First-principles data

## LaLuAl2O6 (P4/mmm, no. 123), at 12 GPa
SCAN0 results
calculated smallest valence-to-conduction band gap at the same k-point: 6.355 eV

## Li3PO4 (lithium phosphate) (P-43m, no. 215)
hybrid DFT (HSE06) results
calculated smallest valence-to-conduction band gap at the same k-point: 8.366 eV
median energy of optical transitions: 15.45 eV
experiment: Li3PO4 (Pnma): optical gap 8.16 eV (single crystal, 293 K, optical absorption edge at K = 100 cm-1)

## ordered Mg0.5Cd0.25Zn0.25Te (I-42m, no. 121), under biaxial strain of +1% in the (001) plane
DFT (r2SCAN) results
calculated smallest valence-to-conduction band gap at the same k-point: 2.104 eV

## Bi2InS4I (C2/m, no. 12), under biaxial strain of +3% in the (001) plane
DFT (r2SCAN) results
calculated smallest valence-to-conduction band gap at the same k-point: 1.614 eV

## scheelite-type barium molybdate
DFT (r2SCAN) results
calculated smallest valence-to-conduction band gap at the same k-point: 4.462 eV
experiment: optical gap 4.47 eV (scheelite, powder, ball-milled 30 min at 850 rpm, crystallite size 27 nm, UV-Vis absorption)

## Sc6UO12 (R-3, no. 148)
N12 results
calculated smallest valence-to-conduction band gap at the same k-point: 1.966 eV

## chalcopyrite ZnSnP2 (I-42d), -1% biaxial strain in the (001) plane
GLLB-SC results
calculated smallest valence-to-conduction band gap at the same k-point: 1.657 eV
experiment: unstrained ZnSnP2 (I-42d): band gap 1.66 eV

## HgMg2S2Te (P3m1, no. 156), uniaxially strained by +1% along [0001], zero transverse strain
hybrid DFT (HSE06) results
calculated smallest valence-to-conduction band gap at the same k-point: 0.360 eV
strain-induced change in total energy: 0.658 meV per atom
uniaxial stress (tension positive): 0.836 GPa

## BaPb2Hf3O9 (Cmmm, no. 65)
hybrid DFT (HSE06) results
calculated smallest valence-to-conduction band gap at the same k-point: 4.459 eV

## Be2BO3H (R-3c), +1.5% biaxial strain in the (0001) plane
hybrid DFT (HSE06) results
calculated smallest valence-to-conduction band gap at the same k-point: 7.675 eV
directionally averaged hole effective mass (harmonic mean): 1.449 m0
strain-induced change in total energy: 5.350 meV per atom
direction-averaged in-plane stress σ_ip (positive for tension): 6.165 GPa

## ordered Sn0.5Ge0.5Se (C2/m, no. 12), uniaxially strained by +2% along [0001], zero transverse strain
B1WC results
calculated smallest valence-to-conduction band gap at the same k-point: 0.563 eV

## BaCO3 (Pmmn)
hybrid DFT (HSE06) results
calculated smallest valence-to-conduction band gap at the same k-point: 6.543 eV

## 8H-zinc sulfide, initialized in the P63mc phase
GW (G0W0@HSE06) results
calculated smallest valence-to-conduction band gap at the same k-point: 3.762 eV
experiment: band gap 3.83 eV (8H)

## Ga6S2OSe6 (Imm2, no. 44)
hybrid DFT (HSE06) results
calculated smallest valence-to-conduction band gap at the same k-point: 2.744 eV

## Sr2ZrSnO6 (C2/m, no. 12), at the lattice parameters of Sr2ZrTiO6
hybrid DFT (HSE06) results
calculated smallest valence-to-conduction band gap at the same k-point: 6.258 eV

## LiIrSi2O6 (R3, no. 146)
QSGW results
calculated smallest valence-to-conduction band gap at the same k-point: 6.021 eV

## AgAlO2 (P63/mmc), +2.4% shear strain between [11-20] and [1-100]
DFT-PBEsol results
calculated smallest valence-to-conduction band gap at the same k-point: 2.568 eV

## C10H6Ga2F4N4 (C2/m), +3% uniaxial strain along [001], other dimensions held
r2SCAN+D3(BJ) results
calculated smallest valence-to-conduction band gap at the same k-point: 4.206 eV

## ordered MgSn0.5Si0.5N2 (I-42m, no. 121)
DSH results
calculated smallest valence-to-conduction band gap at the same k-point: 3.769 eV
median energy of optical transitions: 9.378 eV

## Mg3TeSe2 (Immm, no. 71), under biaxial strain of +1% in the (010) plane
hybrid DFT (HSE06) results
calculated smallest valence-to-conduction band gap at the same k-point: 1.492 eV
directionally averaged hole effective mass (harmonic mean): 0.487 m0
strain-induced change in total energy: 1.622 meV per atom
direction-averaged in-plane stress σ_ip (positive for tension): 1.191 GPa

## Ca2TiO4 (I4/mmm, no. 139)
DFT-PBEsol results
calculated smallest valence-to-conduction band gap at the same k-point: 2.175 eV

## scheelite-type barium tungstate (I41/a, no. 88), -1.2% uniaxial deformation along [001]
hybrid DFT (HSE06) results
calculated smallest valence-to-conduction band gap at the same k-point: 6.364 eV
strain-induced change in total energy: 0.569 meV per atom
uniaxial stress (tension positive): -0.718 GPa

## Cd6S5Te (R3), at 3 GPa
hybrid DFT (HSE06) results
calculated smallest valence-to-conduction band gap at the same k-point: 2.027 eV

## ordered Cd0.4Hg0.6S0.6Se0.4 (Imm2, no. 44)
evGW@r2SCAN results
calculated smallest valence-to-conduction band gap at the same k-point: 0.465 eV